Cs3GeTe3 (C2/c): calculated and measured properties

Volume: calculated: r2SCAN+rVV10 43.53 Å³/atom; r²SCAN 46.29 Å³/atom | measured: 43.44 Å³/atom (diffraction)